NbWMo2 (F-43m) was studied in mBEEF, where its density of states within about 0.2 eV of the Fermi energy equals 0.482 states/eV per atom and its mean Fermi velocity ⟨v_F⟩ equals 7.488 10⁵ m/s.
Within DFT (r2SCAN), Ti4ZrN4 (I4/m) (on the lattice of Hf4ZrN4) is found to have a density of states within about 0.2 eV of the Fermi energy of 0.573 states/eV per atom.
Within WC, BaSr (Cmmm) is found to have a density of states within about 0.2 eV of the Fermi energy of 0.912 states/eV per atom, a mean Fermi velocity ⟨v_F⟩ of 3.718 10⁵ m/s, an intraband plasma frequency ω_p (isotropic average) of 2.787 eV and a product of resistivity and electron mean free path, averaged over directions of 27.77 10⁻¹⁶ Ω m².
Ba2Sb (Fm-3m) was studied in DFT (LDA), where its density of states within about 0.2 eV of the Fermi energy equals 1.373 states/eV per atom, its mean Fermi velocity ⟨v_F⟩ equals 3.322 10⁵ m/s, its intraband plasma frequency ω_p (isotropic average) equals 3.302 eV and its product of resistivity and electron mean free path, averaged over directions equals 18.50 10⁻¹⁶ Ω m².
Within MS-PBEl, Al2NiSi (P63/mmc) is found to have a density of states within about 0.2 eV of the Fermi energy of 0.488 states/eV per atom.
Within HISS, Ti2PtAu (P4/mmm) (lattice fixed to that of Ti2PtPd) is found to have a density of states within about 0.2 eV of the Fermi energy of 0.440 states/eV per atom, a spin polarisation in the vicinity of the Fermi level of 18.19 % and a largest local magnetic moment (spin contribution) of 0.899 μB.
TiPtCuAl (F-43m) (lattice fixed to that of TiNiCuAl) was studied in BLYP, where its density of states within about 0.2 eV of the Fermi energy equals 0.400 states/eV per atom and its mean Fermi velocity ⟨v_F⟩ equals 2.677 10⁵ m/s.
Within DFT-PBEsol, TiTaIr2 (Pm) (on the lattice of ZrTaIr2) is found to have a density of states within about 0.2 eV of the Fermi energy of 0.734 states/eV per atom, a mean Fermi velocity ⟨v_F⟩ of 3.183 10⁵ m/s, an intraband plasma frequency ω_p (isotropic average) of 3.990 eV and a product of resistivity and electron mean free path, averaged over directions of 11.96 10⁻¹⁶ Ω m².
Within r2SCAN+rVV10, KCu2As2 (I4/mmm) is found to have a density of states within about 0.2 eV of the Fermi energy of 0.289 states/eV per atom.
Within r2SCAN+SOC, MgZrAuZn (F-43m) (lattice fixed to that of MgZrAuAg) is found to have a density of states within about 0.2 eV of the Fermi energy of 0.387 states/eV per atom and a mean Fermi velocity ⟨v_F⟩ of 5.935 10⁵ m/s.
Within HSE12s+SOC, CaLaSe2 (R-3m) is found to have a density of states within about 0.2 eV of the Fermi energy of 0.351 states/eV per atom and a mean Fermi velocity ⟨v_F⟩ of 6.464 10⁵ m/s.
Within HISS, FeCo3Cu2 (P2/m) is found to have a density of states within about 0.2 eV of the Fermi energy of 0.233 states/eV per atom, a spin polarisation in the vicinity of the Fermi level of -11.16 % and a largest local magnetic moment (spin contribution) of 3.347 μB.
Within DFT (r2SCAN), Zr2Sb2S (I4/mmm) is found to have a density of states within about 0.2 eV of the Fermi energy of 0.232 states/eV per atom.
Within hybrid DFT (HSE06), HfPtZnCu (I-4m2) is found to have a density of states within about 0.2 eV of the Fermi energy of 0.333 states/eV per atom and a mean Fermi velocity ⟨v_F⟩ of 5.944 10⁵ m/s.
FePt2Ni (P4/mmm) (-2.25% uniaxial strain along [001], other dimensions held) was studied in DFT-PBEsol, where its density of states within about 0.2 eV of the Fermi energy equals 0.881 states/eV per atom, its mean Fermi velocity ⟨v_F⟩ equals 3.277 10⁵ m/s, its spin polarisation in the vicinity of the Fermi level equals -54.35 %, its largest local magnetic moment (spin contribution) equals 3.133 μB, its strain energy equals 7.081 meV/atom and its σ (uniaxial, tension positive) equals -7.751 GPa.
Nb (Fddd) was studied in WC, where its density of states within about 0.2 eV of the Fermi energy equals 1.105 states/eV per atom and its mean Fermi velocity ⟨v_F⟩ equals 5.647 10⁵ m/s.
Within hybrid DFT (HSE06), ScTa2Al4 (I4/mmm) is found to have a density of states within about 0.2 eV of the Fermi energy of 0.272 states/eV per atom, a VRH shear modulus G of 93.31 GPa, a modulus of elasticity (Hill average) of 226.8 GPa, a C11 of 222.6 GPa, a C12 of 101.7 GPa and a C13 of 63.85 GPa.
Y2Ni2Te (P-6m2) (biaxially strained by +2% in the (0001) plane) was studied in HSEsol+SOC, where its density of states within about 0.2 eV of the Fermi energy equals 0.608 states/eV per atom, its strain energy equals 6.230 meV/atom and its avg. in-plane stress (+ = tension) equals 2.745 GPa.
Measurements on Ba2Ag2CoO2Se2 (I4/mmm) find an ordered moment of 3.97 μB (for Co, 5 K, powder neutron diffraction). Ba2Ag2CoO2Se2 (I4/mmm) was studied in DFT (r2SCAN) (remark: doubtful: it relaxed to a cell whose proportions differ from the given one's by over 8%), where its density of states within about 0.2 eV of the Fermi energy equals 0.053 states/eV per atom, its spin polarisation in the vicinity of the Fermi level equals -24.35 % and its largest local magnetic moment (spin contribution) equals 2.537 μB.
Within DFT-PBEsol, Ag2LaPtGa (I4mm) is found to have a density of states within about 0.2 eV of the Fermi energy of 0.364 states/eV per atom, a VRH shear modulus G of 35.32 GPa, a modulus of elasticity (Hill average) of 94.94 GPa, a C11 of 126.2 GPa, a C12 of 93.66 GPa and a C13 of 79.49 GPa.
Within PBEsol+SOC, Hf2AlC MAX phase (P63/mmc) is found to have a density of states within about 0.2 eV of the Fermi energy of 0.303 states/eV per atom.
Within DFT-PBEsol, V2NbSb (Ama2) (lattice fixed to that of Ti2NbSb) is found to have a density of states within about 0.2 eV of the Fermi energy of 0.749 states/eV per atom.
Mg2RuSn (P63/mmc) (on the lattice of Mg2RuGa) was studied in rSCAN, where its density of states within about 0.2 eV of the Fermi energy equals 0.524 states/eV per atom.
Within vdW-DF, Y2Cu6B (Fm-3m) is found to have a density of states within about 0.2 eV of the Fermi energy of 0.668 states/eV per atom.
BaCu2Sb2 (P4/nmm) was studied in OFR2, where its density of states within about 0.2 eV of the Fermi energy equals 0.353 states/eV per atom.
Within SCAN, Li2PtSb (F-43m) is found to have a density of states within about 0.2 eV of the Fermi energy of 0.281 states/eV per atom and a mean Fermi velocity ⟨v_F⟩ of 8.781 10⁵ m/s.
KZn2Cd2As3 (R-3m) was studied in LAK, where its density of states within about 0.2 eV of the Fermi energy equals 0.040 states/eV per atom.
Within hybrid DFT (HSE06), RuAgCu2 (Pmm2) is found to have a density of states within about 0.2 eV of the Fermi energy of 0.293 states/eV per atom and a mean Fermi velocity ⟨v_F⟩ of 6.933 10⁵ m/s.
Within HSE06+D3(BJ), Ga2Sb2SeSTe4 (P2/m) (remark: doubtful) is found to have a density of states within about 0.2 eV of the Fermi energy of 0.308 states/eV per atom.
Within DFT (LDA), Ba2IrO4 (I4/mmm) (biaxially strained by -1% in the (110) plane) is found to have a density of states within about 0.2 eV of the Fermi energy of 0.531 states/eV per atom.
Within DFT (r2SCAN), Ca2CuAuN (P4/mmm) is found to have a density of states within about 0.2 eV of the Fermi energy of 0.426 states/eV per atom, an intraband plasma frequency ω_p (isotropic average) of 4.384 eV, a c-axis Drude plasma frequency of 5.806 eV, a product of resistivity and electron mean free path, averaged over directions of 15.60 10⁻¹⁶ Ω m², an ab-plane ρ × λ of 22.61 10⁻¹⁶ Ω m² and a bulk resistivity × MFP, c direction of 9.626 10⁻¹⁶ Ω m².
Within DFT-PBEsol, Ti2VSi2Ge (Cmmm) is found to have a density of states within about 0.2 eV of the Fermi energy of 0.609 states/eV per atom, a VRH shear modulus G of 51.71 GPa, a modulus of elasticity (Hill average) of 138.9 GPa, a VRH Poisson's ratio of 0.344, an isotropic aggregate V_P of 6.321 km s⁻¹ and a shear sound speed (polycrystalline) of 3.086 km s⁻¹.